r²SCAN+rVV10 run on TeSe5 (space group C2, monoclinic) finished: volumetric mass density = 5.18 g/cc, formation energy with respect to competing phases = 1 meV/atom, crystal binding energy relative to isolated atoms = 2.67 eV/atom
r²SCAN+U run on Ni3Li2F8 (space group C2/m, monoclinic) finished: ΔEf = -2.54 eV/atom
AFQMC on cohesion (against r²SCAN) run on Zn3Sr2As2O2 (space group I4/mmm, tetragonal) finished: AFQMC correction to E_coh = -0.11 eV/atom
r²SCAN+U run on Ti2MnMgO6 (space group R-3, rhombohedral) finished: magnetic moment per atom = 0.00 μ_B/atom
r2SCAN run on TiVN (space group P4/nmm) finished: center of gravity of the occupied V d-projected DOS = -1.60 eV
HSE06 run on V2Ca3O7 (space group Cmc2_1, orthorhombic) finished: average volume per atom = 11.5 Å³ per atom
HSE06 run on SnAg2SeS2 (space group Cmc2_1, orthorhombic) finished: calculated band gap = 1.04 eV
r2SCAN run on Fe3Lu2O7 (space group P6_3/mmc, hexagonal) finished: volumetric mass density = 7.22 g/cc, formation energy with respect to competing phases = 40 meV/atom, crystal binding energy relative to isolated atoms = 6.07 eV/atom
isotropic Eliashberg theory in PBEsol run on Ti3NbAl2 (space group P-3m1) finished: isotropic Eliashberg Tc = 4.8 K
r2SCAN run on InHf2B (space group P6_3/mmc, hexagonal) finished: ΔEf = -0.51 eV/atom
r2SCAN run on dolomite-type SrMgC2O6 finished: compression modulus = 90 GPa
r2SCAN run on Re3Ti (space group Immm, orthorhombic) finished: compression modulus = 315 GPa
r2SCAN run on AlAu2Sc (space group Fm-3m, cubic), (331) slab finished: γ_surf = 1.16 J/m²
r2SCAN run on In9Ni2Rb (space group P6/mmm, hexagonal), (11-21) slab, no spin finished: γ_surf = 0.56 J/m²
r2SCAN run on InRh7 (space group Fm-3m, cubic), (100) slab finished: γ_surf = 2.28 J/m²
r2SCAN run on Zn3Co (space group I4/mmm, tetragonal) finished: volumetric mass density = 8.32 g/cc, formation energy with respect to competing phases = 33 meV/atom, crystal binding energy relative to isolated atoms = 2.30 eV/atom, DOS(EF) = 0.14 per eV per atom
a fit to the RPA's screening (on r²SCAN's bands) run on Rb4OBr2 (space group I4/mmm, tetragonal) finished: inverse screening length = 1.18 Å⁻¹
r²SCAN+U run on WVO4 (space group Pbcn, orthorhombic) finished: average volume per atom = 10.6 Å³ per atom
r2SCAN run on yttrium orthoborate (space group R-3c, rhombohedral) finished: average volume per atom = 11.9 Å³ per atom; vs measured: YBO3 (Cmcm): volume 10.89 Å³/atom (diffraction)
r²SCAN+rVV10 run on carbonyl azide (space group Pnma, orthorhombic), (010) slab finished: γ_surf = 0.12 J/m²
r2SCAN run on WMg3N4 (space group Pmn2_1, orthorhombic) finished: ΔEf = -1.08 eV/atom
optB86b-vdW run on Sb3Se4 (space group C2/m, monoclinic) finished: average volume per atom = 27.8 Å³ per atom
r2SCAN run on Al2HgSb2O7 (space group R32, rhombohedral), (0001) slab finished: γ_surf = 0.54 J/m²
r²SCAN+rVV10 run on Ge3Te4 (space group R-3m, rhombohedral) finished: modulus of rigidity = 7 GPa, Young modulus = 19 GPa